Calculations on tetragonal RhCu₃Al₄ (space group No. 123) with optB86b-vdW yield a formation enthalpy of -0.40 eV per atom.
With r²SCAN, we obtain for D019 WIr₃ (space group No. 194) a lattice constant a of 5.508 Å, a c-axis lattice parameter of 4.398 Å, a ρ_calc of 21.86 g cm⁻³ and an average nearest-neighbor distance of 2.713 Å. In experiments on it, a = 5.499, c = 4.394 Å (powder, time-of-flight neutron diffraction).